Computed values

According to PBEsol, AgSn2As3 in Cc has a bulk modulus B0 of 57 GPa.

At the HSE06 level, Sr2MoO5 in C2/m shows a calculated largest energy gap near the Fermi level of 4.118 eV and a calculated E_gap (HOMO-LUMO) of 4.118 eV.

According to r2SCAN, a neutral Mo-on-Pd antisite in Ti2MoPd in Fm-3m (32-atom cell) has a mean outward relaxation of the nearest neighbours around the defect of -0.036 Å and a largest host-atom relaxation distance of 0.036 Å.

At the HSE06 level, the (100) face of SrCuGa2Al in I-4m2 (d_slab = 4.2 Å) shows a near-Fermi-level density of states (DOS, window half-width ≈ 0.2 eV) of 0.423 states/eV per atom.

At the PBEsol level, Co substituting for Au in Nb3Au2 in I4/mmm (with 10% cobalt) shows a near-Fermi-level density of states (DOS, window half-width ≈ 0.4 eV) of 0.730 states/eV per atom.

According to r2SCAN, the (100) face of ordered In0.6Al0.4Sb in I-4m2 (d_slab = 9.0 Å) has a surface energy γ of 0.51 J m-2.

At the MACE-MPA-0 (machine-learned potential) level, NbTaW7 in Fmm2 shows a formation energy from the elements of -0.06 eV/atom.

According to vdW-DF3-opt1, Ru substituting for vanadium in C15 TaV2 (1 out of 16) has a near-Fermi-level density of states (DOS, window half-width ≈ 0.4 eV) of 1.095 states/eV per atom.

According to PBEsol, the (110) face of CsCl-type DyCd (d_slab = 7.9 Å) has a near-Fermi-level density of states (DOS, window half-width ≈ 0.2 eV) of 4.266 states/eV per atom, a spin polarization P close to the Fermi level of -74.43 % and a maximum site-projected spin moment of 4.611 Bohr magnetons.

At the HSEsol level, the (001) face of CoCu2 in P2/m (d_slab = 18.5 Å) shows a near-Fermi-level density of states (DOS, window half-width ≈ 0.2 eV) of 0.250 states/eV per atom, a spin polarization P close to the Fermi level of -9.80 % and a maximum site-projected spin moment of 2.210 Bohr magnetons.

According to PBEsol, La4As3N in Pm-3m has a formation energy from the elements of -1.26 eV/atom.

According to r2SCAN, Cu3AsS2Se2 in Fmm2 has an atomic volume of 19.7 Å3/atom.

At the HSE06 level, Mn substituting for Cu in Cu2CdGeTe4 in I-42m (1 in 8) (remark: doubtful: it includes the strain energy of another functional's geometry) shows a substitution energy of 0.00 eV.

According to SCAN+rVV10, AsP in P3m1 has a near-Fermi-level density of states (DOS, window half-width ≈ 0.4 eV) of 0.127 states/eV per atom.

According to PBEsol, a neutral Pd vacancy (site 3 of 5) in CrPd14Te in P4/mmm (32-site supercell) has a near-Fermi-level density of states (DOS, window half-width ≈ 0.4 eV) of 1.269 states/eV per atom, a spin polarization P close to the Fermi level of 17.60 % and a maximum site-projected spin moment of 3.040 Bohr magnetons.

At the MEAM (force field) level, Mn2FeCo in I-4m2 (remark: without LO-TO splitting) shows an ω_max(Γ) of 242 cm⁻¹.

At the r2SCAN+SOC level, the (110) face of HgSnBi2 in Fm-3m (d_slab = 5.4 Å) (remark: doubtful: it includes the strain energy of another functional's geometry) shows a surface energy γ of 0.15 J m-2.

At the HSE06 level, Mg6AlO8 in Fm-3m shows a near-Fermi-level density of states (DOS, window half-width ≈ 0.4 eV) of 0.442 states/eV per atom.

According to r2SCAN+rVV10, Na2SVO4F3 in P-1 has a maximum site-projected spin moment of 1.627 Bohr magnetons.

At the r2SCAN level, the (110) face of Pt5Pd in P4/mmm (d_slab = 3.9 Å) (remark: doubtful) shows a near-Fermi-level density of states (DOS, window half-width ≈ 0.2 eV) of 1.653 states/eV per atom.

When In2O3 (Ia-3) is measured, the electron affinity is 4.45 eV. At the WC level, the (0001) surface of corundum-type In2O3 in R-3c (9.7 Å film) shows an electron affinity χ of 5.59 eV.

According to HSE06, the (110) surface of ScAu in Pm-3m (19.0 Å film) has a near-Fermi-level density of states (DOS, window half-width ≈ 0.2 eV) of 0.582 states/eV per atom.

At the HISS level, the (100) face of FrLiZnPo2 in I-4m2 (d_slab = 6.8 Å) shows an electron affinity χ of 2.89 eV.

According to LDA, the (10-11) surface of AlB2-type VB2 in P6/mmm (11.7 Å film) (remark: doubtful: it includes the strain energy of another functional's geometry) has a surface energy γ of 2.66 J m-2.

At the MACE-MPA-0 (machine-learned potential) level, Zn substituting for Mg in MgSn2 in R32 (1 out of 8) shows a substitution energy of 0.41 eV.

Measurements on MoTe2 (P21/m) find a band gap of 0.01 eV (film, 1 layer, Arrhenius fit of resistance near charge neutrality). At the rev-vdW-DF2 level, an atomically thin sheet of beta-MoTe2 (2L) shows a calculated band gap of 0.00 eV.

At the rVV10 level, As substituting for Te (site 1 of 2) in ordered PtS0.75Se0.75Te0.5 in P1 (1 out of 4) shows a substitution energy of 0.23 eV.

At the rev-vdW-DF2 level, Pd2AuSi4 in R-3m shows a calculated band gap of 0.00 eV.

At the AM05 level, the (10-10) face of Mg2Ga in R32 (d_slab = 4.6 Å) (remark: doubtful: it includes the strain energy of another functional's geometry) shows a surface energy γ of 0.88 J m-2.

At the PBEsol level, a (110) film of MgScRhPd (about 11 Å thick, with Cd for the outermost Mg) shows an average distance from each atom to its closest neighbor of 2.672 Å, a separation of the outermost nuclei along the surface normal of 9.479 Å and a nearest-neighbor distance between a substituted site and the rest of the film of 2.767 Å.

At the HSE06 level, neutral N on the C site in PbC2N2S2 in C2/c (28-site supercell) shows a mean outward relaxation of the nearest neighbours around the defect of 0.073 Å and a largest host-atom relaxation distance of 0.552 Å.

At the SOGGA level, Cd substituting for Zn (site 2 of 2) in Cu13Zn3 in P-6m2 (1 in 9) shows a near-Fermi-level density of states (DOS, window half-width ≈ 0.4 eV) of 0.288 states/eV per atom.